Computed values

Q: What does GGA-PBEsol give for TiV2NbO8 [Pm]?
A: The atomic volume is 16 Å³/atom.

Q: What does PET-OMAD-S (machine-learned potential) give for CuPt-ordered In2AsSb?
A: The atomic volume is 31 Å³/atom.

Task: estimate the MACE-MPA-0 (machine-learned potential) result for Ir2Si [P63/mmc] (20 GPa).
Answer: atomic volume 13 Å³/atom

Q: What does PET-OMat-S (machine-learned potential) give for Hf2MoCN2 [P3m1]?
A: The atomic volume is 11 Å³/atom.

Task: estimate the GGA-PBEsol result for HfMoSi2 [Pmm2].
Answer: atomic volume 16 Å³/atom

Q: What does MS2 give for SnGe [P63/mmc] (6 GPa)?
A: The atomic volume is 22 Å³/atom.

Task: estimate the GGA-PBE result for MgHfSi2O7 [C2] (biaxially strained by +2.4% in the (010) plane).
Answer: atomic volume 12 Å³/atom

Task: estimate the PBE+D3(BJ) result for VSnSe4 [P-3m1] (+0.75% biaxial strain in the (0001) plane).
Answer: atomic volume 23 Å³/atom

Q: What does GGA-PBEsol give for tantalum arsenide (TaAs) [I41md] (biaxially strained by -1.5% in the (110) plane)?
A: The atomic volume is 17 Å³/atom.

Q: What does MACE-MPA-0 (machine-learned potential) give for In3P2Sb [P3m1]?
A: The atomic volume is 30 Å³/atom.

Task: estimate the GGA-PBEsol result for TaNbS5 [Pm].
Answer: atomic volume 24 Å³/atom

Q: What does GGA-PBEsol give for zeta-FeZn13 (biaxially strained by +1% in the (001) plane)?
A: The atomic volume is 14 Å³/atom.
Measurements on unstrained FeZn13 (C2/m) find a volume of 14.66 Å³/atom (293 K, diffraction).

Q: What does PBE+D3(BJ) give for InSb3Se4Te2 [R3m]?
A: The atomic volume is 27 Å³/atom.

Q: What does LDA give for AuGaS2 [P3m1]?
A: The atomic volume is 21 Å³/atom.

Q: What does MACE-MPA-0+D3(BJ) (machine-learned potential) give for CaMgFeH6 [F-43m]?
A: The atomic volume is 8 Å³/atom.

Q: What does PET-OMat-S (machine-learned potential) give for zinc-blende aluminium phosphide [F-43m] (biaxially strained by +1% in the (001) plane)?
A: The atomic volume is 21 Å³/atom.

Task: estimate the GFN1-xTB (tight binding) result for Sn3Si5 [Cmm2] (uniaxial strain ε = -1% along [100]).
Answer: atomic volume 25 Å³/atom

Task: estimate the PBE+U result for Li2MnNiO3 [P212121].
Answer: atomic volume 11 Å³/atom

Q: What does GGA-PBE give for Mg2Pb [Fm-3m] (-1% uniaxial strain along [110])?
A: The atomic volume is 28 Å³/atom.
Measurements on unstrained Mg2Pb (Fm-3m) find a volume of 26.62 Å³/atom (diffraction).

Task: estimate the vdW-DF-cx result for WVO4 [P21/c] (spins alternating (001) planes).
Answer: atomic volume 10 Å³/atom

Q: What does r2SCAN+D3(BJ) give for InGaS2 [P63mc] (-1.5% biaxial strain in the (0001) plane)?
A: The atomic volume is 23 Å³/atom.

Task: estimate the MACE-MPA-0+D3(BJ) (machine-learned potential) result for MgHg2BeS4 [P3m1].
Answer: atomic volume 22 Å³/atom

Q: What does MACE-MPA-0 (machine-learned potential) give for In6As5N [P31m]?
A: The atomic volume is 27 Å³/atom.

Task: estimate the LDA result for Sc2Te3 [R-3m].
Answer: atomic volume 28 Å³/atom
As measured, Sc2Te3 (Fddd) has a volume of 29.41 Å³/atom (298 K, diffraction).